Crystal; Symmetry; System; Functional; Remark; Result
CoCrHO6Te; Pc, #7; -; a study of an altermagnet's splitting in HSE06 (with r2SCAN+U's k-mesh correction); -; mean altermagnetic splitting in HSE06 0.055 eV
F6MnNaTi; P312, #149; -; DFT (PBEsol); -; density 3.24 g/cm³
Ag5Pb2O6; P-31m; -; r2SCAN meta-GGA; -; share of O p in the states at the Fermi level 45 %
Mo2Te3Se; R3m; compare: mixture; DFT (PBE); -; "volume in PBE 27.83 Å³ per atom; formation energy in PBE -0.364 eV per atom"
cubic perovskite cesium magnesium fluoride; -; -; HSE06 hybrid DFT; -; formation energy -3.28 eV per atom
RhSbSe; Pca2_1, #29; pH: 7, window: potential; a Pourbaix diagram (r2SCAN+D4, with tabulated energies of ions and oxides); -; "largest driving force to decompose in water at pH 7 from −0.7 to 0 V 0.35 eV per atom; largest share of its atoms other than O and H that dissolve or leave as gas at pH 7 from −0.7 to 0 V 33 %; volume of the solids with oxygen that it turns into where it is least stable at pH 7 from −0.7 to 0 V, over its own 0.0; lowest potential at which it is stable in water of pH 7 -0.17 V; highest potential at which it is stable in water of pH 7 0.52 V"
Br4Cs3Ra2Sb; R-3m, #166; -; HSE06 hybrid DFT; -; theoretical band gap 1.59 eV
K4Cu4Co3S8; P1; -; r2SCAN meta-GGA; -; theoretical band gap 0.00 eV
BeO4Te; I-4, #82; -; HSE06 hybrid DFT; -; magnetic moment 0.00 μB per atom
Br5Fr3Sn; Pnma, #62; -; HSE06 hybrid DFT; -; theoretical least direct gap 3.94 eV
MnNiY; P6_3/mmc, #194; -; r2SCAN meta-GGA; -; "density 5.95 g/cm³; cohesive energy 4.17 eV/atom; states at Fermi level 0.608 per eV per atom"
KMg2PS; I4mm, #107; -; r2SCAN meta-GGA; -; magnetic moment 0.00 μB per atom
K2TcBr6; Fm-3m; -; r2SCAN+rVV10; -; volume 30.3 Å³ per atom
CuCl2·2H2O; C2/m, #12; -; r2SCAN+rVV10; -; magnetic moment 0.00 μB per atom
U3Bi2N2; I4/mmm; -; DFT (PBE); -; "largest atomic moment 2.63 μB; magnetisation 0.46 T; size of the spin polarisation at Fermi level 95 %; lead of parallel spins over the best other order 35 meV per magnetic atom"
Li2MgS4Sn; P2/m, #10; -; r2SCAN meta-GGA; -; theoretical band gap 0.94 eV
HoK3O8P2; P2_1/m, #11; -; G0W0@r2SCAN, before the exciton; 4f levels left out; theoretical band gap by G0W0, before the exciton 8.56 eV
Ag2Ba2Pt9Zn6; R-3m, #166; -; r2SCAN meta-GGA; -; "shear modulus 50 GPa; Young's modulus 134 GPa"
LiNbSe2; P6_3/mmc, #194; -; HSEsol; -; theoretical band gap 0.98 eV
CsCd2AlTe4; C2221; -; HSE06 hybrid DFT; -; theoretical least direct gap 1.88 eV
ordered USe0.5S0.5; R-3m, #166; -; r2SCAN meta-GGA; -; "density 10.29 g/cm³; energy above competing phases 3 meV/atom; cohesive energy 5.70 eV/atom; states at Fermi level 0.57 per eV per atom"
LiLaMgAu; F-43m; -; r2SCAN meta-GGA; -; "density 6.68 g/cm³; energy above competing phases 83 meV/atom; cohesive energy 3.11 eV/atom; states at Fermi level 0.71 per eV per atom"
BaMnRuSb2; P4/nmm, #129; -; r2SCAN meta-GGA; -; "largest atomic moment 4.15 μB; magnetisation 0.00 T; size of the spin polarisation at Fermi level 0.0 %; lead of parallel spins over the best other order -260 meV per magnetic atom"
V3C2; Fddd; -; r2SCAN meta-GGA; -; volume 10.3 Å³ per atom